Computed values

v2-sregTM run on Zr3C2 in R-3m, (11-20) surface, 9.9 Å film finished: WF = 3.14 eV
HSE06+D3 run on ZrPtSe₄ in C2/m, #12, 2D slab, 1-layer slab finished: theoretical band gap = 1.30 eV
MS1 run on Rb3WO3F3 in R3, N substituting for O, 1 in 9 finished: total magnetic moment per cell = 1.002 μ_B
r2SCAN meta-GGA run on NaCd₄As₃ in R3̄m, #166, (112̄0)-oriented surface, film thickness 4.4 Å finished: theoretical smallest valence-to-conduction band gap at the same k-point = 0.915 eV
r2SCAN+rVV10 run on MnS₂O₆F₂ (manganese(II) fluorosulfate) in P3̄, #147, neutral interstitial Cu atom, 33 atoms per supercell finished: maximum displacement of a host atom from its unrelaxed position = 2.322 Å
DFT-LDA run on InGaAs₂, (110) thin film, ~8 Å thick finished: electron affinity χ = 4.03 eV
r2SCAN meta-GGA run on HfGeTe in P4/nmm, #129, (100)-oriented surface, film thickness 3.8 Å finished: density of states within about 0.2 eV of the Fermi energy = 0.651 states/eV per atom
DFT (PBEsol) run on Ti₃MoC₃ in Cmcm, #63 finished: density of states within about 0.4 eV of the Fermi energy = 0.388 states/eV per atom
TM run on Hf₃ZrC₂N₂ in C2/m, #12 finished: density of states within about 0.2 eV of the Fermi energy = 0.235 states/eV per atom
HSE06 hybrid DFT run on B-Ta2O5 in C2/c finished: theoretical band gap = 4.61 eV; vs expt.: Ta2O5 (Amm2): band gap 4.0 eV (powder, diffuse reflectance)
r2SCAN+rVV10 run on LaCuIrGe₂ in I4̄m2, #119, Co-for-Ir substitution, substituted fraction x = 1/5 finished: density of states within about 0.4 eV of the Fermi energy = 0.566 states/eV per atom, near-EF spin polarization = -3.17 %, total magnetic moment per cell = 1.634 μ_B, maximum atom-resolved spin moment = 1.662 μ_B
mBEEF run on h-ditungsten trinitride, Br-for-N substitution (3-fold site), substituted fraction x = 1/24 finished: density of states within about 0.4 eV of the Fermi energy = 0.324 states/eV per atom
PET-OMat-S (machine-learned potential) run on Zr₃TaWC₅ in Cm, #8, neutral Zr monovacancy (site 2 of 3), pure-element reservoirs, 30-atom supercell finished: E_form = 8.03 eV
r2SCAN+rVV10 run on CaMnF₆ in C2/m, #12, (100)-oriented surface, film thickness 11.7 Å (remark: doubtful: it includes the strain energy of another functional's geometry) finished: γ_surf = 0.40 J/m2
r2SCAN meta-GGA run on Mg₃HfCo₈ in P3m1, #156, neutral Mg-on-Co antisite (site 3 of 4), 36 atoms per supercell finished: mean radial shift ⟨Δr⟩ of the defect's first neighbours (negative if inward) = 0.063 Å, maximum displacement of a host atom from its unrelaxed position = 0.120 Å
r2SCAN meta-GGA run on full-Heusler ZrNi₂In finished: theoretical band gap = 0.00 eV
mBEEF run on D03 triiron silicide, In-for-Si substitution, 25% In substitution (remark: doubtful: the cells may be in different spin or electronic states, so their differences needn't come from the stated change) finished: total magnetic moment per cell = 26.12 μ_B, maximum atom-resolved spin moment = 2.577 μ_B
DFT (PBEsol) run on Zr₂TiSe₆, neutral Se-on-Ti antisite in a sheet, pure-element reservoirs, 36-atom supercell finished: E_form = 4.10 eV
r2SCAN meta-GGA run on Sc₂Te₃ (scandium sesquitelluride) in R3̄, #148 finished: ΔHf = -1.46 eV per atom
DFT-LDA run on Sr2MgAu4Ge3 in P-4m2, neutral O interstitial, 30-atom cell, from the pure elements (remark: doubtful: it includes the strain energy of another functional's geometry) finished: E_form = -3.41 eV
OFR2 run on Ti₅VC₃N₃ in Pm, #6, neutral Ti monovacancy (next to 1 C and 5 N), 24 atoms per supercell finished: density of states within about 0.4 eV of the Fermi energy = 0.290 states/eV per atom
PET-OMAD-S (machine-learned potential) run on TiNbMo₅ in Fmm2, #42 finished: V/N = 15.7 Å^3/atom
SG4 run on TaNbW₁₄ in Cmmm, #65, neutral W monovacancy (site 3 of 6), pure-element reservoirs, 32-atom supercell (remark: doubtful: it includes the strain energy of another functional's geometry) finished: E_form = 4.04 eV
r2SCAN+SOC run on WMo10 in C2/m finished: density of states within about 0.4 eV of the Fermi energy = 0.584 states/eV per atom
HSE12s run on BaSn₂Te₃ in P1̄, #2, (010)-oriented surface, film thickness 7.0 Å finished: theoretical smallest valence-to-conduction band gap at the same k-point = 0.746 eV
r2SCAN meta-GGA run on ZnMoF₆, Fe-for-Mo substitution in a sheet, substituted fraction x = 1/4 finished: WF = 6.95 eV
r2SCAN meta-GGA run on Ti₂InN MAX phase, H-for-N substitution, substituted fraction x = 1/8 finished: density of states within about 0.4 eV of the Fermi energy = 0.551 states/eV per atom
r2SCAN+rVV10 run on In₂GaP₂As in Cm, #8 finished: theoretical widest band gap in the vicinity of the Fermi level = 0.819 eV, theoretical HOMO-LUMO energy gap ΔEHL = 0.819 eV
DFT-LDA run on SnTe₅ in P2/m, #10, (100)-oriented surface, film thickness 21.9 Å finished: WF = 5.32 eV
r2SCAN meta-GGA run on SrCuInS₃ in Cmcm, #63 finished: ΔHf = -1.18 eV per atom
HSE06 hybrid DFT run on LaPt₂B in P3₂12, #153, Sr-for-La substitution, substituted fraction x = 1/9 finished: substitution energy E_sub = 0.93 eV
DFT (PBEsol) run on Nb₆WPd in I4/mmm, #139, Mo-for-Nb substitution (next to 12 Nb, 1 Pd and 1 W), substituted fraction x = 1/24 finished: substitution energy E_sub = -0.06 eV